r2SCAN+D4 gives cubic InN (indium nitride) (No. 216) (remark: without LO-TO splitting) a highest zone-center phonon of 462 cm-1. As measured, InN (F-43m) has a highest zone-centre phonon of 457 cm⁻¹ (film, Raman scattering).
PET-OMAD-S (machine-learned potential) predicts that SnGe (C2/m) (+2.25% biaxial strain in the (001) plane, other dimensions held) has an energy relative to the unstrained cell of 9.182 meV/atom and a mean in-plane stress, positive in tension of 2.752 GPa.
DFT (PBEsol) predicts that cubic Ag₂PdSn intermetallic (No. 216) has a volume of 17.2 Å³/atom.
DFT (PBEsol) predicts that zinc-blende GaN (No. 216) (at 3 GPa) has a hole mass (harmonic mean over directions) of 0.359 m_e. Experimentally, GaN (wurtzite, P63mc) at ambient pressure has a hole mass of 0.8 m_e.
PET-OMat-S (machine-learned potential) gives monoclinic ScAlGa₂N₄ (scandium aluminum gallium nitride) (No. 6) (remark: without LO-TO splitting) a highest zone-center phonon of 686 cm-1.
DFT (PBEsol) gives trigonal GeSi₂ (No. 156) (-1% uniaxial strain along [0001]) a volume of 20.9 Å³/atom.
MACE-MPA-0 (machine-learned potential) predicts that tetragonal Sr₂TiZnO₆ (strontium titanium zinc oxide) (No. 123) has a shear modulus (Hill average) of 52.47 GPa, a Young's modulus (Hill average) of 137.2 GPa, an elastic constant C11 of 182.4 GPa, an elastic constant C12 of 84.48 GPa, an elastic constant C13 of 75.41 GPa and an elastic constant C33 of 237.6 GPa.
DFT (PBE) predicts that tetragonal Zr₂In₃Al₃ intermetallic (No. 115) has a lattice constant a of 4.303 Å, a lattice constant c of 8.636 Å, a density of 6.311 g/cm³ and a mean distance to the nearest neighbour of 3.012 Å.
DFT (r2SCAN) predicts that trigonal NbMo₂ intermetallic (No. 164) (+1.2% biaxial strain in the (0001) plane) has a strain normal to the (0001) plane of -1.277 %.
MACE-MPA-0 (machine-learned potential) predicts that trigonal CdMn₂Te₃ (cadmium manganese telluride) (No. 156) (-1% uniaxial strain along [0001]) has an energy relative to the unstrained cell of 0.269 meV/atom and a uniaxial stress, positive in tension of -0.319 GPa.
DFT (PBEsol) predicts that HfMoTi2O8 (Pmmm) has a largest spin moment on one atom of 1.451 μB.
GFN1-xTB (tight binding) gives trigonal Mo₄S₇Se (No. 156) (-4.5% biaxial strain in the (0001) plane) (remark: doubtful: it relaxed to a cell whose proportions differ from the given one's by over 8%) a theoretical band gap of 1.02 eV.